Benchmark for C7H7BrO2 (P21)

Volume. Calculations give 10.19 Å³/atom with r2SCAN+rVV10. Measurements give 10.61 Å³/atom (100 K, diffraction).